First-principles data

Compound, Space group, Theory, Volume per atom [Å3/atom], experiment
Sn3PbSe4, Pm-3m, TPSS, 28.1, -
brannerite-type CdV2O6, -, optB88-vdW, 12.0, volume 12.01 Å³/atom (diffraction)
SnPbSTe, R3m, MACE-MPA-0 (machine-learned potential), 30.6, -
GaAlPSb, P2221, MACE-MPA-0 (machine-learned potential), 24.9, -